compound; symmetry; case; theory; remark; result; experiment
RhIr2; #139; -; r2SCAN meta-GGA; -; "electronic density of states near the Fermi level (within about 0.2 eV) 0.964 states/eV per atom; Fermi-surface average of v_F 6.310 10⁵ m/s; directionally averaged bare plasma frequency 9.454 eV; ħω_p,ab 9.753 eV; Drude ħω_p (c-axis component) 8.825 eV; ρ_0λ averaged over transport directions 4.181 10⁻¹⁶ Ω m²"; -
ordered W0.5Mo0.5Se0.25S1.75; #1; -; r2SCAN+D3(BJ); -; "hole conductivity effective mass (directional harmonic mean) 0.723 m_0; highest Gamma-point phonon wavenumber of the calculated cell 452.5 cm⁻¹; mixing energy relative to WMoSe4 and WMoS4 in the Cm structure 1.671 meV/atom"; -
Zr2ZnAl3; R-3m; -; HSE06 hybrid DFT; -; volume 17.3 Å³ per atom; -
ordered SnSi1.5Ge0.5C2; #156; +1% uniaxial strain along [11-20]; r2SCAN meta-GGA; -; volume 14.6 Å³ per atom; -
La2BiSb; #123; -; r2SCAN+rVV10; -; electronic density of states near the Fermi level (within about 0.2 eV) 0.080 states/eV per atom; -
VCu; #129; at 16 GPa; r2SCAN meta-GGA; -; "electronic density of states near the Fermi level (within about 0.2 eV) 1.068 states/eV per atom; Fermi-surface average of v_F 2.541 10⁵ m/s"; -
DyRuSi3; #107; -; LDA+U; -; net magnetization 1.00 Bohr magnetons per atom; -
TiMoSi4C6; #25; -; MS1; -; formation energy per atom 0.01 eV/atom; -
CrVO4-type aluminium orthophosphate; -; -; PET-OMAD-S (machine-learned potential); -; volume 9.7 Å³ per atom; AlPO4 (P3221): volume = 12.88 Å³/atom (298 K, diffraction)
Fe3Al; Fm-3m; -1% biaxial strain in the (001) plane; SevenNet-0 (machine-learned potential); -; min. optical phonon freq. at Γ (imag. as negative) 146.1 cm⁻¹; -
RhAsS; #198; -; PET-OMAD-S+D3(BJ) (machine-learned potential); -; volume 15.5 Å³ per atom; -
In2CoNiSb2; #160; +1% biaxial strain in the (10-10) plane, other dimensions held; DFT-LDA; -; computed energy band gap 0.00 eV; -
Ba2Y2LiAg3; #107; -1% uniaxial strain along [001]; MACE-MPA-0 (machine-learned potential); without LO-TO splitting; highest Γ-point phonon frequency 279 cm⁻¹; -
RbTlGeCl5Br; #44; -; HSE06 hybrid DFT; -; "highest Gamma-point phonon wavenumber of the calculated cell 310.1 cm⁻¹; mixing energy relative to Rb2GeCl5Br and Tl2GeCl5Br in the I4mm structure 0.293 meV/atom"; -
ReNiPdSe6; P312; on the lattice of MnNiPdSe6; rVV10; without LO-TO splitting; highest Γ-point phonon frequency 225 cm⁻¹; -
Pt2IrSi3; #123; -; r2SCAN meta-GGA; -; formation energy per atom -0.16 eV/atom; -